First-principles data

DFT-PBEsol run on BiAlSr2O6 (P4/mmm), on the lattice of Sr2ScBiO6 finished: mean nearest-neighbour distance = 2.166 Å, mean distance between the aluminum site and the 6 closest atoms = 2.038 Å
DFT-PBE run on ordered Mg0.5Zn0.5O (P3m1), -1% uniaxial strain along [0001] finished: reciprocal of the direction-averaged inverse hole effective mass = 0.991 m0
DFT-PBEsol run on TaCuS3 (Pnma), -2.25% uniaxial strain along [001], other dimensions held finished: calculated E_g (direct) = 0.346 eV [lab value: TaCuS3 (Pnma): optical gap = 1.0 eV (roughly, at an unstated temperature, by diffuse reflectance, on a powder)]
DFT-PBEsol run on Al2Pt (I4/mmm), on the lattice of CoAl2 finished: calculated energy gap = 0.0 eV [lab value: unstrained Al2Pt (Fm-3m): band gap = 0 eV (a metal, no gap)]
GFN1-xTB (tight binding) run on ordered Si0.5Ge0.5 (P-6m2) finished: incompressibility = 76 GPa
DFT-PBE run on TaSiC2 (P3m1), +0.5% biaxial strain in the (0001) plane finished: strain along the (0001) plane normal = -0.287 %
rev-vdW-DF2 run on Ge4S2SeTe (Pm), +2% biaxial strain in the (001) plane, other dimensions held finished: strain energy = 4.929 meV/atom, average in-plane stress (tensile positive) = 1.604 GPa
GW (G0W0 from LDA) run on ordered Sc0.5In0.5N (P4/mmm), at 1.5 GPa finished: calculated E_g (direct) = 1.439 eV
GW (G0W0 from PBE) run on ordered Sn0.5Si0.5O2 (Cmmm), at 4 GPa finished: calculated energy gap = 4.0 eV
DFT-PBEsol run on BiNaF2Br2 (P4mm), -1% biaxial strain in the (001) plane finished: lowest zone-center optical phonon frequency (negative if imaginary) = 48.90 cm-1
PET-OMAD-S (machine-learned potential) run on GeSnSe4, sheet (remark: without LO-TO splitting) finished: ω_max(Γ) = 271 cm-1
DFT (r2SCAN) run on MoSn2Ti2Se10, sheet finished: workfunction = 5.7 eV
SevenNet-l3i5 (machine-learned potential) run on LaScAl2O6 (Fm-3m) finished: E_f = -3.1 eV atom⁻¹
PET-OMat-S (machine-learned potential) run on NiRuGe2 (Pmc2_1), +1.2% biaxial strain in the (001) plane finished: strain energy = 2.678 meV/atom, average in-plane stress (tensile positive) = 2.490 GPa
PET-OMAD-S+D3(BJ) (machine-learned potential) run on SiO2 (C2/c), -2.25% uniaxial strain along [100] finished: volume per atom = 14 Å3/atom [lab value: unstrained SiO2 (P3221): volume = 12.54 Å³/atom (diffraction)]
DFT-PBEsol run on Mo2TaHf (P4/mmm), on the lattice of TiTaMo2 finished: basal-plane ρλ = 4.909 10⁻¹⁶ Ω m², product of resistivity and electron mean free path along the c direction = 4.970 10⁻¹⁶ Ω m²